Simulation summary

With GGA-PBEsol, we obtain for LaBiAl2O6 [R32] (at 7.5 GPa) a V/N of 10.4 A^3/atom. Calculations on Pd3Li2TeO8 [R-3m] with PBE+rVV10L yield an average DOS within approximately ±0.4 eV of the Fermi level of 0.484 states/eV per atom. Calculations on TiNi2AuZn2 [P4mm] (-2.4% biaxial strain in the (100) plane) with PET-OMAD-S (machine-learned potential) yield a V/N of 13.2 A^3/atom. With MACE-MPA-0 (machine-learned potential), we obtain for La2Mn3Ir3Ge4 [P2/m] a V/N of 17.7 A^3/atom. Calculations on In2NAs [R3m] (+1.5% biaxial strain in the (11-20) plane) with PET-MAD-S 1.6 (machine-learned potential) yield a V/N of 21.8 A^3/atom. Calculations on Zr4Si3Ge [P2/m] with GGA-PBE yield an average DOS within approximately ±0.2 eV of the Fermi level of 0.419 states/eV per atom. With GGA-PBE, we obtain for AlNb6Sb [Pm-3] (uniaxial [111] strain of +1%) a V/N of 18.1 A^3/atom. Experiment gives Na6MnTe4 (P63mc) a volume of 31.36 Å³/atom (diffraction). Calculations on Na6MnTe4 [P63mc] (no spin) with GGA-PBEsol yield a V/N of 28.7 A^3/atom. With GGA-PBE, we obtain for ZrTiH4 [C2/m] an a-axis length of 5.511 Å, a b-axis length of 3.378 Å, a c of 5.493 Å, a mass per unit volume of 4.799 g cm⁻³, a mean NN distance of 1.954 Å and an angle between the a and c axes of the conventional cell of 104.4 deg. With GGA-PBE, we obtain for Zn2CuO3 [P3m1] a mass per unit volume of 5.510 g cm⁻³, a mean NN distance of 1.980 Å, an a-axis length of 3.252 Å, a c of 7.974 Å and an average Cu-site bond length (4 nearest neighbors) of 1.988 Å. Calculations on AlGaIn2N4 [I-4] (under biaxial strain of +3% in the (001) plane, other dimensions fixed) with PBE+D3 yield an elastic strain energy of 23.91 meV/atom and an average in-plane normal stress (+ tensile, − compressive) of 8.973 GPa. With GGA-PBE, we obtain for LuScLa2O6 [Pm] a V/N of 14.8 A^3/atom. With SevenNet-0 (machine-learned potential), we obtain for PdCoFe2 [P-6m2] (remark: without LO-TO splitting) a maximum zone-center phonon frequency (no LO-TO splitting) of 260 cm⁻¹. With GGA-PBE, we obtain for HfSnW2N4O4 [Cm] (remark: doubtful) a m_h* (harmonic average over directions) of 2.126 m_e. Calculations on CuPt-ordered InAs0.5Sb0.5 (biaxially strained by -1% in the (10-10) plane) with GGA-PBEsol (remark: doubtful) yield an average DOS within approximately ±0.2 eV of the Fermi level of 0.034 states/eV per atom. With GGA-PBE, we obtain for Mg3Zn2O5 [Immm] an a-axis length of 3.036 Å, a b-axis length of 4.281 Å, a c of 15.14 Å, a mass per unit volume of 4.787 g cm⁻³ and a mean NN distance of 2.126 Å.